When a 2D sheet of BiSb₃Te₆ (space group Pm, no. 6) (2 layers thick) is calculated with HSEsol, the calculated band gap E_g is 0.63 eV. As measured, bulk BiSb3Te6 (alloy, R-3m) has a band gap of 0.17 eV (FTIR absorption edge).